At the PET-OMAD-S (machine-learned potential) level, C₅Si₃ (space group No. 215) shows an energy of formation of 0.14 eV per atom. As measured, YBa2Cu3O7 (Pmmm) has a formation enthalpy of -2660 kJ/mol (solution calorimetry). At the DFT-PBE level, YBCO (YBa2Cu3O7) shows an energy of formation of -1.83 eV per atom. At the DFT-PBEsol level, Pb2HfZrO6 (space group I4mm) shows an energy of formation of -2.61 eV per atom. At the MS2 level, the scandium copper indium oxide ScCu₂InO₄ (space group No. 12) (remark: doubtful: it includes the strain energy of another functional's geometry) shows an energy of formation of -1.74 eV per atom. At the DFT (LDA) level, Cs2SnPCl (space group P-6m2) (remark: doubtful: it includes the strain energy of another functional's geometry) shows an energy of formation of -0.81 eV per atom. When TiN (NaCl type, Fm-3m) is measured, the formation enthalpy is -336 kJ/mol, or -1.74 eV/atom (298 K). At the DFT-PBEsol level, the titanium nitride TiN (space group No. 194) shows an energy of formation of -1.78 eV per atom. According to DFT-PBE, the Ni-Ag-Sn compound Ni₂AgSn (space group No. 225) has an energy of formation of -0.03 eV per atom. According to PET-OMat-S (machine-learned potential), the zirconium titanium nitride ZrTi₃N₄ (space group No. 12) has an energy of formation of -1.75 eV per atom. At the rev-vdW-DF2 level, SSeSn₂ (space group No. 38) shows an energy of formation of -0.52 eV per atom. At the DFT-r2SCAN level, AlIn₆P₃Sb₄ (space group No. 160) (remark: doubtful: it includes the strain energy of another functional's geometry) shows an energy of formation of -0.24 eV per atom. At the SevenNet-0+D3(BJ) (machine-learned potential) level, Al2PSb (space group Ima2) shows an energy of formation of -0.28 eV per atom. At the PET-OMat-S (machine-learned potential) level, MoFeNi (space group P3m1) shows an energy of formation of 0.21 eV per atom. According to PET-OMat-S (machine-learned potential), the barium lead phosphide Ba₂PbP₂ (space group No. 36) has an energy of formation of -0.76 eV per atom. At the PET-OMAD-S+D3(BJ) (machine-learned potential) level, the scandium gallium aluminum nitride ScGa₂AlN₄ (space group No. 6) shows an energy of formation of -1.15 eV per atom. At the DFT-PBEsol level, BiHfKO₆Sr (space group No. 131) shows an energy of formation of -2.33 eV per atom. At the DFT-PBE level, the yttrium iron silicide Y₉Fe₁₀Si₁₀ (space group No. 71) shows an energy of formation of -0.60 eV per atom. At the DFT (LDA) level, the barium manganese antimonide BaMnSb₂ (space group No. 139) shows an energy of formation of -0.47 eV per atom. At the MACE-MPA-0 (machine-learned potential) level, La2GaScO6 (space group P4/mmm) shows an energy of formation of -3.13 eV per atom. According to MACE-MPA-0 (machine-learned potential), an isolated sheet of tin copper oxide SnCuO₂ has an energy of formation of -0.97 eV per atom. According to SCAN, the Hg-Ga compound Hg₂Ga (space group No. 189) (remark: doubtful: it includes the strain energy of another functional's geometry) has an energy of formation of 0.14 eV per atom. According to DFT-r2SCAN, the bismuth niobium selenide BiNbSe₄ (space group No. 65) (remark: doubtful: it includes the strain energy of another functional's geometry) has an energy of formation of -0.43 eV per atom. At the PET-OMat-S (machine-learned potential) level, the titanium molybdenum nitride Ti₄MoN₅ (space group No. 166) shows an energy of formation of -1.47 eV per atom. According to DFT-PBEsol, BGaP₂ (space group No. 156) has an energy of formation of -0.15 eV per atom. According to MACE-MPA-0 (machine-learned potential), MgZnAl4Te8 (space group F-43m) has an energy of formation of -0.47 eV per atom.